Calculations on a free-standing 2D crystal of monoclinic Hf2Te3S3 [Pm, #6] (layer count 3) with DFT (LDA) (remark: doubtful) yield a vacuum work function of 4.84 eV.

Calculations on hexagonal NaSrP [P-62m, #189] with r2SCAN+SOC yield a ΔHf of -0.99 eV atom⁻¹.

In experiments on AlGaO3 (alloy, R-3c), the band gap is 6.45 eV (film, XPS energy-loss onset). Calculations on rhombohedral AlGaO3 [R-3, #148] with HSE06@PBE yield a theoretical E_gap of 5.88 eV.

Calculations on monoclinic In4PAs2Sb [Pm, #6] with PBE0 yield a theoretical largest eigenvalue gap in the neighborhood of the Fermi level of 0.482 eV and a theoretical HOMO-LUMO gap of 0.482 eV.

With DFT-PBEsol, we obtain for the Sn_Sb defect (site 4 of 5) in monoclinic In6PSb5 [Pm, #6] (site fraction 1/10) a ΔE_sub of 0.62 eV.

Calculations on the neutral V_Ag defect in tetragonal AgGaS2 (32-site supercell, all Δμ = 0 relative to the elemental phases) with MACE-MPA-0+D3(BJ) (machine-learned potential) yield a formation energy of 0.69 eV.

Calculations on the (110) surface of tetragonal Mg2SSe [P4/mmm, #123] (10.6 Å thick film) with r2SCAN+rVV10 yield an ionization potential (IP) of 5.77 eV.

Measurements on Ga2AlN3 (alloy, P63mc) find a band gap of 4.09 eV (film, photoluminescence peak). With PBE0@PBE, we obtain for the (010) surface of orthorhombic Ga2AlN3 [Immm, #71] (8.3 Å thick film) a theoretical E_gap of 2.81 eV.

With DFT-PBEsol, we obtain for the (100) surface of tetragonal rutile SnO2 (7.1 Å thick film) a mean nearest-neighbour distance of 2.024 Å, a slab thickness between the outermost nuclei of 6.872 Å and a minimum nearest-neighbour distance of 2.005 Å.

With DFT-PBEsol, we obtain for the neutral Hf_i defect in orthorhombic HfTiO4 [Pmc21, #26] (supercell of 24 atoms) a net magnetic moment of the simulation cell (spin only) of 0.000 μB and a largest on-site spin moment of 0.091 μB.

With HSE06@PBE, we obtain for the Cs_Rb defect in monoclinic RbNaH2O2 [Pm, #6] (site fraction 1/6) a theoretical largest eigenvalue gap in the neighborhood of the Fermi level of 4.214 eV and a theoretical HOMO-LUMO gap of 4.214 eV.

Calculations on the P_C defect in rhombohedral PbGeCSi [R3m, #160] (25% P doping) with LAK yield an electronic DOS in a window of about ±0.4 eV centered on the Fermi energy of 0.162 states/eV per atom.